[GGA-PBE] (110)-oriented CsCl-type CoSi surface, film thickness 7.9 Å: workfunction = 4.84 eV; vs experimental value: CoSi (P213): work function = 4.87 eV (polycrystal)
[GGA-PBE] (100)-oriented orthorhombic MoGeSi surface in Cmmm, film thickness 9.3 Å: workfunction = 4.25 eV
[GGA-PBEsol] (10-10)-oriented hexagonal MoN surface in P6_3/mmc, film thickness 4.9 Å: workfunction = 4.57 eV; vs experimental value: MoN (phase not stated): work function = 5.33 eV (capacitor top electrode material)
[DFT-LDA] (111)-oriented W surface, film thickness 3.6 Å: workfunction = 4.50 eV; vs experimental value: work function = 4.45 eV (bcc, (111) face, mean of 11 values)
[GGA-PBEsol] (110)-oriented TiN surface, film thickness 4.5 Å: workfunction = 3.30 eV; vs experimental value: TiN (Fm-3m): work function = 3.75 eV
[GGA-PBE] (001)-oriented orthorhombic W2MoSi6 surface in Immm, film thickness 4.8 Å: workfunction = 5.00 eV
[GGA-PBE] (110)-oriented monoclinic Ni3Cd2Sn2 surface in C2/m, film thickness 11.6 Å: workfunction = 4.32 eV
[GGA-PBEsol] (11-20)-oriented hexagonal CoCu surface in P-6m2, film thickness 7.4 Å: workfunction = 4.50 eV
[r²SCAN] NaFeAs, thin film exposing the (100) face, film thickness ~8 Å, plane indexed on the ordered lattice, Sn replacing the outermost As atoms (remark: doubtful): workfunction = 3.49 eV
[r²SCAN] MoSTe, Bi substituting for Te in a sheet, 1 in 12 (remark: doubtful): workfunction = 5.84 eV
[revPBE] (010)-oriented β-WP2 surface, film thickness 5.6 Å: workfunction = 4.86 eV
[DFT-LDA] (100)-oriented tetragonal RuGa3 surface in P4_2/mnm, film thickness 12.8 Å: workfunction = 4.50 eV
[GGA-PBE] B2 CoFe in Pm-3m, (110) surface, 4.0 Å film: workfunction = 4.45 eV
[r²SCAN] NbP in I41md, (110) surface, 7.0 Å film: workfunction = 3.90 eV
[GGA-PBEsol] Ti4S2Te5Se, 2D sheet (remark: doubtful): workfunction = 4.83 eV
[GGA-PBE] HfSnS4, Cl_S defect (next to 2 Hf and 1 Sn) in a sheet, doped with 12.5% chlorine: workfunction = 5.37 eV
[DFT-LDA] Cu in Fm-3m, (111) surface, 6.3 Å film: workfunction = 5.15 eV; vs experimental value: work function = 4.9 eV (fcc, (111) face, STM local work function spectroscopy)
[GGA-PBEsol] (11-20)-oriented trigonal TaWN2 surface in P3m1, film thickness 7.6 Å: workfunction = 3.73 eV
[GGA-PBEsol] MgLu, thin film exposing the (11-20) face, with a thickness of about 10 Å: workfunction = 3.31 eV
[PBE+D3(BJ)] hexagonal TiSSe in P6_3mc, 2D sheet, thickness of 3 layers (remark: doubtful): workfunction = 5.49 eV
[GGA-PBEsol] (001)-oriented monoclinic Ni2GeSi surface in P2_1, film thickness 4.6 Å: workfunction = 4.65 eV
[revPBE] FeGa3 in P42/mnm, (001) surface, 16.5 Å film (remark: doubtful): workfunction = 4.36 eV
[GGA-PBEsol] (10-10)-oriented C14 Laves phase NbFe2 surface in P6_3/mmc, film thickness 8.1 Å: workfunction = 4.32 eV
[GGA-PBE] (101)-oriented tetragonal CsMn2P2 surface in I4/mmm, film thickness 7.4 Å: workfunction = 3.62 eV